Computed values

| compound | symmetry | expt. | functional | result |
|---|---|---|---|---|
| tetragonal sodium zinc arsenate | I-4 | - | PBEsol | isotropic shear modulus μ (Hill approximation) 16.17 GPa; VRH-averaged elastic modulus E 41.96 GPa; C11 69.67 GPa; C12 31.43 GPa; C13 31.10 GPa |
| orthorhombic RuPtCuAl3 | Amm2 | - | PET-MAD-S 1.6 (machine-learned potential) | isotropic shear modulus μ (Hill approximation) 72.55 GPa; VRH-averaged elastic modulus E 187.3 GPa; Poisson's ratio νH in the Hill approximation 0.290; polycrystalline P-wave velocity 5.301 km/s; aggregate shear-wave velocity VS 2.881 km/s; ΘD (elastic) 397.5 K |
| tetragonal MgP2 | I4_122 | - | PET-OMAD-S (machine-learned potential) | isotropic shear modulus μ (Hill approximation) 20.84 GPa; VRH-averaged elastic modulus E 54.32 GPa; C11 53.50 GPa; C12 40.63 GPa; C13 35.14 GPa; C33 93.18 GPa |
| monoclinic LuSbO4 | C2/c | - | SevenNet-l3i5 (machine-learned potential) | isotropic shear modulus μ (Hill approximation) 76.10 GPa; VRH-averaged elastic modulus E 194.5 GPa; highest zone-center phonon frequency of the computed cell 721.4 cm⁻¹; Poisson's ratio νH in the Hill approximation 0.278; polycrystalline P-wave velocity 5.487 km/s; aggregate shear-wave velocity VS 3.044 km/s |
| triclinic Al5P2Sb2As | P1 | - | PET-MAD-S 1.6 (machine-learned potential) | isotropic shear modulus μ (Hill approximation) 37.12 GPa; VRH-averaged elastic modulus E 93.23 GPa; highest zone-center phonon frequency of the computed cell 399.8 cm⁻¹; ΔE_mix vs. C2 Al5P2As3 and C2 Al5P2Sb3 12.30 meV/atom; Poisson's ratio νH in the Hill approximation 0.256; Vickers hardness (empirical model) 5.606 GPa |
| tetragonal HfTiZr6Pd4 | I4mm | - | PET-OMat-S (machine-learned potential) | isotropic shear modulus μ (Hill approximation) 36.50 GPa; VRH-averaged elastic modulus E 99.31 GPa; highest zone-center phonon frequency of the computed cell 220.3 cm⁻¹; ΔE_mix vs. P4mm HfZr3Pd2 and P4mm TiZr3Pd2 3.167 meV/atom; Poisson's ratio νH in the Hill approximation 0.360; polycrystalline P-wave velocity 4.447 km/s |
| B1 scandium arsenide | - | - | PBEsol | isotropic shear modulus μ (Hill approximation) 56.76 GPa; VRH-averaged elastic modulus E 141.4 GPa; C11 212.5 GPa; C12 32.76 GPa; C44 41.37 GPa; highest zone-center phonon frequency of the computed cell 252.5 cm⁻¹ |
| tetragonal Zr2PdAu3 | P4mm | - | MACE-MPA-0 (machine-learned potential) | isotropic shear modulus μ (Hill approximation) 46.22 GPa; VRH-averaged elastic modulus E 125.7 GPa; C11 161.2 GPa; C12 142.8 GPa; C13 114.4 GPa; C33 313.9 GPa |
| hexagonal Rb6ICl5 | P-62m | - | PET-OMAD-S (machine-learned potential) | isotropic shear modulus μ (Hill approximation) 6.57 GPa; VRH-averaged elastic modulus E 17.11 GPa; highest zone-center phonon frequency of the computed cell 132.3 cm⁻¹; ΔE_mix vs. P63/mmc RbI and P63/mmc RbCl 12.99 meV/atom; Poisson's ratio νH in the Hill approximation 0.302; polycrystalline P-wave velocity 2.756 km/s |
| TaZrCrMo3 | R3m | - | PET-OMat-S (machine-learned potential) | isotropic shear modulus μ (Hill approximation) 57.04 GPa; VRH-averaged elastic modulus E 156.6 GPa; C11 299.1 GPa; C12 180.1 GPa; C13 155.4 GPa; C33 275.4 GPa |
| monoclinic Y2Cu2Te3S | Cm | - | PBEsol | isotropic shear modulus μ (Hill approximation) 30.92 GPa; VRH-averaged elastic modulus E 79.72 GPa; highest zone-center phonon frequency of the computed cell 303.4 cm⁻¹; ΔE_mix vs. P3m1 YCuS2 and P3m1 YCuTe2 39.03 meV/atom; Poisson's ratio νH in the Hill approximation 0.289; polycrystalline P-wave velocity 4.142 km/s |
| triclinic Ag2ScGaSSe3 | P1 | - | HISS | isotropic shear modulus μ (Hill approximation) 14.41 GPa; VRH-averaged elastic modulus E 39.82 GPa; highest zone-center phonon frequency of the computed cell 359.5 cm⁻¹; ΔE_mix vs. C2 Ag2Ga2SSe3 and C2 Ag2Sc2SSe3 7.882 meV/atom; Poisson's ratio νH in the Hill approximation 0.381; polycrystalline P-wave velocity 3.917 km/s |
| BaMgAg2 | R-3m | - | PET-OMat-S (machine-learned potential) | isotropic shear modulus μ (Hill approximation) 14.20 GPa; VRH-averaged elastic modulus E 37.26 GPa; C11 62.44 GPa; C12 29.92 GPa; C13 19.12 GPa; C33 44.56 GPa |
| rhombohedral RbLi2As | R3m | - | PBEsol | isotropic shear modulus μ (Hill approximation) 8.51 GPa; VRH-averaged elastic modulus E 22.41 GPa; C11 61.91 GPa; C12 9.45 GPa; C13 0.60 GPa; C33 42.74 GPa |
| hexagonal HfVP | P-62m | - | MACE-MPA-0 (machine-learned potential) | isotropic shear modulus μ (Hill approximation) 109.6 GPa; VRH-averaged elastic modulus E 276.1 GPa; C11 317.9 GPa; C12 118.6 GPa; C13 133.7 GPa; C33 316.2 GPa |
| rhombohedral Ba3GeS4O | R3m | - | MACE-MPA-0 (machine-learned potential) | isotropic shear modulus μ (Hill approximation) 15.97 GPa; VRH-averaged elastic modulus E 42.60 GPa; highest zone-center phonon frequency of the computed cell 640.2 cm⁻¹; ΔE_mix vs. P-43m Ba3GeO5 and P-43m Ba3GeS5 -2.320 meV/atom; Poisson's ratio νH in the Hill approximation 0.334; polycrystalline P-wave velocity 4.025 km/s |
| rhombohedral Hf2CS | R-3m | - | SevenNet-l3i5 (machine-learned potential) | isotropic shear modulus μ (Hill approximation) 82.13 GPa; VRH-averaged elastic modulus E 211.1 GPa; relative energy E_rel (reference: P63/mmc structure) 44.16 meV/atom; Poisson's ratio νH in the Hill approximation 0.285; polycrystalline P-wave velocity 4.960 km/s; aggregate shear-wave velocity VS 2.720 km/s |
| trigonal Y2In3Ga3N8 | P3m1 | - | PET-MAD-S 1.6 (machine-learned potential) | isotropic shear modulus μ (Hill approximation) 48.24 GPa; VRH-averaged elastic modulus E 129.9 GPa; C11 219.2 GPa; C12 96.76 GPa; C13 96.19 GPa; C33 252.8 GPa |
| monoclinic AlInGa2N2As2 | Pm | - | PET-OMat-S (machine-learned potential) | isotropic shear modulus μ (Hill approximation) 48.87 GPa; VRH-averaged elastic modulus E 124.3 GPa; highest zone-center phonon frequency of the computed cell 552.4 cm⁻¹; ΔE_mix vs. Pmc21 InGaNAs and Pmc21 AlGaNAs 25.93 meV/atom; Poisson's ratio νH in the Hill approximation 0.272; Vickers hardness (empirical model) 7.379 GPa |
| tetragonal ordered ZnS0.25Se0.75 | P-4m2 | - | PBEsol | isotropic shear modulus μ (Hill approximation) 29.80 GPa; VRH-averaged elastic modulus E 78.10 GPa; C11 117.2 GPa; C12 33.74 GPa; C13 55.96 GPa |
| Hf3Te2Se | R32 | - | HSE06 | isotropic shear modulus μ (Hill approximation) 67.98 GPa; VRH-averaged elastic modulus E 170.9 GPa; C11 165.8 GPa; C12 73.53 GPa; C13 93.93 GPa; C33 217.1 GPa |
| orthorhombic Tl3IBr2 | Immm | - | BEEF-vdW | isotropic shear modulus μ (Hill approximation) 5.50 GPa; VRH-averaged elastic modulus E 14.38 GPa; Poisson's ratio νH in the Hill approximation 0.307; polycrystalline P-wave velocity 1.856 km/s; aggregate shear-wave velocity VS 0.980 km/s |
| NaCl-type barium oxide | - | shear modulus = 35.4 GPa, C11 = 125.7 GPa (single crystal, 293 K, ultrasonic), C12 = 50 GPa, C44 = 35.5 GPa (single crystal, 293 K, ultrasonic) | LDA | isotropic shear modulus μ (Hill approximation) 40.72 GPa; VRH-averaged elastic modulus E 105.6 GPa; C11 156.2 GPa; C12 51.38 GPa; C44 34.36 GPa |
| TlInCl2F4 | C2/m | - | PBEsol | isotropic shear modulus μ (Hill approximation) 16.37 GPa; VRH-averaged elastic modulus E 39.51 GPa; Poisson's ratio νH in the Hill approximation 0.206; polycrystalline P-wave velocity 2.894 km/s; aggregate shear-wave velocity VS 1.760 km/s |
| Al6NP4As | P3m1 | - | PET-OMAD-S (machine-learned potential) | isotropic shear modulus μ (Hill approximation) 35.16 GPa; VRH-averaged elastic modulus E 93.01 GPa; C11 129.9 GPa; C12 72.72 GPa; C13 51.21 GPa; C33 179.5 GPa |
| orthorhombic Cu3NbS2Te2 | Cmm2 | - | r2SCAN | isotropic shear modulus μ (Hill approximation) 25.35 GPa; VRH-averaged elastic modulus E 62.58 GPa; Poisson's ratio νH in the Hill approximation 0.234; polycrystalline P-wave velocity 3.702 km/s; aggregate shear-wave velocity VS 2.181 km/s |
| orthorhombic In2GeCl2Br2 | Immm | - | rVV10 | isotropic shear modulus μ (Hill approximation) 8.12 GPa; VRH-averaged elastic modulus E 22.14 GPa; Poisson's ratio νH in the Hill approximation 0.363; polycrystalline P-wave velocity 3.004 km/s; aggregate shear-wave velocity VS 1.392 km/s |
| In2AlPSb2 | Cm | - | PBEsol | isotropic shear modulus μ (Hill approximation) 26.74 GPa; VRH-averaged elastic modulus E 68.75 GPa; Poisson's ratio νH in the Hill approximation 0.285; Vickers hardness (empirical model) 4.038 GPa; polycrystalline P-wave velocity 4.216 km/s |
| Al6SbAs5 | Cm | - | PET-MAD-S 1.6 (machine-learned potential) | isotropic shear modulus μ (Hill approximation) 33.97 GPa; VRH-averaged elastic modulus E 86.50 GPa; Poisson's ratio νH in the Hill approximation 0.273; Vickers hardness (empirical model) 5.129 GPa; polycrystalline P-wave velocity 5.432 km/s; aggregate shear-wave velocity VS 3.034 km/s |
| trigonal CAS2 | P-3 | CaAl2Si2O8 (Ca-feldspar, P-1): Young's modulus = 99 GPa; CaAl2Si2O8 (anorthite, P-1): shear modulus = 39.9 GPa (298 K, Voigt-Reuss-Hill average) | PET-OMAD-S (machine-learned potential) | isotropic shear modulus μ (Hill approximation) 48.28 GPa; VRH-averaged elastic modulus E 124.5 GPa; C11 184.4 GPa; C12 82.89 GPa; C13 45.17 GPa; C33 177.8 GPa |
| HfZnNiAl | F-43m | - | SevenNet-l3i5 (machine-learned potential) | isotropic shear modulus μ (Hill approximation) 14.95 GPa; VRH-averaged elastic modulus E 43.09 GPa; C11 129.1 GPa; C12 119.2 GPa; C44 29.99 GPa; Poisson's ratio νH in the Hill approximation 0.441 |
| trigonal ordered AlAs0.5Sb0.5 | P3m1 | - | PBEsol | isotropic shear modulus μ (Hill approximation) 31.91 GPa; VRH-averaged elastic modulus E 81.45 GPa; C11 107.0 GPa; C12 41.24 GPa; C13 30.99 GPa |